Within r²SCAN, ZnGeO3 in Amm2 (+2.4% uniaxial strain along [010]) is found to have an a-axis lattice constant of 2.996 Å, a b-axis lattice constant of 5.701 Å, a unit-cell parameter c of 8.361 Å, a mass density of 4.326 g cm⁻³, an average nearest-neighbor distance ⟨dNN⟩ of 1.805 Å and a shortest Ge–neighbor distance in the first coordination shell of 1.731 Å.
CdCu₂GeSe₃Te in Cm (+1% uniaxial strain along [010]) was studied in r²SCAN, where its a-axis lattice constant equals 8.329 Å, its b-axis lattice constant equals 8.380 Å, its unit-cell parameter c equals 6.947 Å, its mass density equals 5.733 g cm⁻³, its average nearest-neighbor distance ⟨dNN⟩ equals 2.466 Å and its shortest Se–neighbor distance in the first coordination shell equals 2.413 Å.
InAuZr in P6̄m2 was studied in r²SCAN (remark: doubtful: the cell's symmetry or starting geometry may have kept it from a lower structure), where its a-axis lattice constant equals 4.696 Å, its unit-cell parameter c equals 3.197 Å and its mean In-site bond distance (CN = 3) equals 2.711 Å.
Within r²SCAN, Al₇Ti in Fm3̄m is found to have an a-axis lattice constant of 7.979 Å, a mass density of 3.096 g cm⁻³ and an average nearest-neighbor distance ⟨dNN⟩ of 2.821 Å.
ZnHf₄N₂S in P6̄m2 was studied in r²SCAN, where its a-axis lattice constant equals 3.271 Å, its unit-cell parameter c equals 12.84 Å, its mass density equals 11.71 g cm⁻³ and its average nearest-neighbor distance ⟨dNN⟩ equals 2.367 Å.
Within r²SCAN, Rb2PdAsP in P21/m (-1.2% biaxial strain in the (001) plane) is found to have an a-axis lattice constant of 6.607 Å, a b-axis lattice constant of 6.044 Å, a unit-cell parameter c of 8.059 Å, a mass density of 4.297 g cm⁻³, an average nearest-neighbor distance ⟨dNN⟩ of 2.778 Å and a shortest P–neighbor distance in the first coordination shell of 2.289 Å.
CoFe₂B₂ in P2/m was studied in r²SCAN, where its a-axis lattice constant equals 2.905 Å, its b-axis lattice constant equals 2.909 Å, its unit-cell parameter c equals 5.451 Å, its mass density equals 7.187 g cm⁻³, its average nearest-neighbor distance ⟨dNN⟩ equals 1.993 Å and its mean separation ⟨d⟩ between cobalt and its 2 closest neighbors equals 2.129 Å.
Al₂Zr in P6/mmm was studied in r²SCAN, where its a-axis lattice constant equals 4.404 Å, its unit-cell parameter c equals 3.203 Å, its mass density equals 4.481 g cm⁻³, its average nearest-neighbor distance ⟨dNN⟩ equals 2.697 Å and its mean separation ⟨d⟩ between zirconium and its 14 closest neighbors equals 3.033 Å. Experimentally, Al2Zr (C14, MgZn2 type Laves phase, P63/mmc) has a density of 4.56 g/cm³ (calculated from X-ray cell).
AlInB₂P₄ in Pmm2 was studied in r²SCAN, where its a-axis lattice constant equals 3.536 Å, its b-axis lattice constant equals 7.080 Å, its unit-cell parameter c equals 5.383 Å, its mass density equals 3.541 g cm⁻³, its average nearest-neighbor distance ⟨dNN⟩ equals 2.147 Å and its mean separation ⟨d⟩ between phosphorus and its 2 closest neighbors equals 2.071 Å.
NiNbB in P6̄2m was studied in GGA-PBEsol, where its a-axis lattice constant equals 5.859 Å, its unit-cell parameter c equals 3.281 Å, its mass density equals 8.295 g cm⁻³ and its average nearest-neighbor distance ⟨dNN⟩ equals 2.274 Å.
Within r²SCAN, AlB₅P₅As in Pm is found to have an a-axis lattice constant of 5.840 Å, a b-axis lattice constant of 3.323 Å, a unit-cell parameter c of 8.264 Å, a mass density of 3.219 g cm⁻³, an average nearest-neighbor distance ⟨dNN⟩ of 2.013 Å and an interaxial angle β in the conventional cell of 90.22 °.
Within r²SCAN, Al₂Cu₂S₂TeSe in P1 is found to have an a-axis lattice constant of 5.552 Å, a b-axis lattice constant of 5.558 Å, a unit-cell parameter c of 6.702 Å, a mass density of 4.427 g cm⁻³ and an average nearest-neighbor distance ⟨dNN⟩ of 2.338 Å.
Within HSE, CuKO in I4/mmm (+1.5% biaxial strain in the (001) plane) is found to have an a-axis lattice constant of 9.500 Å, a unit-cell parameter c of 5.452 Å, a mass density of 3.203 g cm⁻³, an average nearest-neighbor distance ⟨dNN⟩ of 2.140 Å, a shortest Cu–neighbor distance in the first coordination shell of 1.832 Å and a longest Cu bond length in the first coordination shell of 1.832 Å. When unstrained CuKO (I4/mmm) is measured, a = 9.35, c = 5.44 Å (diffraction). When unstrained CuKO (KAgO type, I-4m2) is measured, the density is 3.32 g/cm³ (X-ray density).
Within r²SCAN, PbTi2O5 in Pmmn (at 1.5 GPa) is found to have an a-axis lattice constant of 3.776 Å, a b-axis lattice constant of 11.60 Å, a mass density of 6.132 g cm⁻³, an average nearest-neighbor distance ⟨dNN⟩ of 1.905 Å, a shortest Ti–neighbor distance in the first coordination shell of 1.702 Å and a longest Ti bond length in the first coordination shell of 2.017 Å.
Within r²SCAN, NaLiH4O2BrI in Pm (at 2 GPa) is found to have an a-axis lattice constant of 5.344 Å, a b-axis lattice constant of 4.229 Å, a unit-cell parameter c of 6.432 Å, a mass density of 3.117 g cm⁻³, an average nearest-neighbor distance ⟨dNN⟩ of 1.500 Å and a shortest Li–neighbor distance in the first coordination shell of 1.949 Å.
FeSr₂BaO₅ in Immm was studied in r²SCAN, where its a-axis lattice constant equals 3.844 Å, its b-axis lattice constant equals 5.935 Å, its unit-cell parameter c equals 11.66 Å, its mass density equals 5.599 g cm⁻³, its average nearest-neighbor distance ⟨dNN⟩ equals 2.177 Å and its mean separation ⟨d⟩ between strontium and its 7 closest neighbors equals 2.536 Å.